* Zn4Ga2O7 in P6_3/mmc, uniaxial strain ∥ [11-20]: +1.5%: MACE-MPA-0 (machine-learned potential) cell volume per atom 12 Å³/atom
* ordered AlP0.25As0.75 in P-43m, uniaxial strain ∥ [001]: -1%: GFN1-xTB (tight binding) cell volume per atom 21 Å³/atom
* CoGe in Pm-3m, fixed CoFe cell: DFT-r2SCAN calculated electronic band gap 0.0 eV; vs observed: unstrained CoGe (P213): band gap 0 eV (metallic, no gap)
* SrCaPBr in P4/mmm: WC Hill-averaged shear modulus GH 28.40 GPa, modulus of elasticity (Hill average) 69.76 GPa, elastic stiffness coefficient c11 69.13 GPa, elastic stiffness coefficient c12 32.70 GPa, elastic stiffness coefficient c13 10.64 GPa, elastic stiffness coefficient c33 147.7 GPa
* MoSeTe in P-3m1, -1.2% isotropic strain within the (0001) plane: PBE+D3(BJ) (remark: without LO-TO splitting) highest Γ-point phonon frequency 325 cm-1
* Zr3Nb2Cr3N8 in Pm: DFT-PBEsol electronic density of states near the Fermi level (within about 0.4 eV) 0.343 states/eV per atom, electron spin polarization in an energy window around EF -6.42 %, max. atomic spin moment ms 1.981 μ_B
* MoVSe4, ultrathin sheet: DFT (LDA) magnetic moment per atom 0.0 μB per atom
* OsSnO in Pmn2_1: DFT-PBEsol Hill-averaged shear modulus GH 42.24 GPa, modulus of elasticity (Hill average) 106.8 GPa, Poisson's ratio from the Hill-averaged bulk and shear moduli 0.264, longitudinal sound velocity vl (polycrystalline) 3.369 km s⁻¹, speed of sound (shear waves, polycrystal) 1.908 km s⁻¹, ΘD (elastic) 253.3 K
* rutile GeO2 in P42/mnm: revTPSS (remark: doubtful: it includes the strain energy of another functional's geometry) ΔHf -1.7 eV atom⁻¹; vs observed: formation enthalpy -580.1 kJ/mol (298.15 K)
* ordered CuAl0.5Ga0.5O2 in Imm2, (001) biaxial strain, ε∥ = +1%, ε⊥ = 0: DFT-PBEsol strain energy per atom 2.900 meV/atom, average of the two in-plane principal stresses (tension taken as positive) 4.761 GPa
* α-PbO2-type TiO2: DFT-PBE cell volume per atom 11 Å³/atom; vs observed: TiO2 (P42/mnm): volume 10.41 Å³/atom (diffraction)
* Ta3W3C4 in P3m1: MACE-MPA-0 (machine-learned potential) (remark: without LO-TO splitting) highest Γ-point phonon frequency 632 cm-1
* ZrTiCr2Fe2 in Amm2, -3% biaxial strain in the (010) plane, other dimensions held: PET-OMat-S (machine-learned potential) strain energy per atom 29.32 meV/atom, average of the two in-plane principal stresses (tension taken as positive) -12.78 GPa
* Zn3InAlO6 in R3m, (0001) biaxial strain, ε∥ = +1%, ε⊥ = 0: HSEsol calculated Eg^dir 2.921 eV
* As2Te3 in C2/m, +1.6% uniaxial strain along [100], other dimensions held: HSE06@PBE calculated electronic band gap 0.6 eV; vs observed: unstrained As2Te3 (monoclinic, C2/m): band gap 1.0 eV (0 K)
* ScAs2S4I in P4/mmm: PET-MAD-S 1.6 (machine-learned potential) cell volume per atom 27 Å³/atom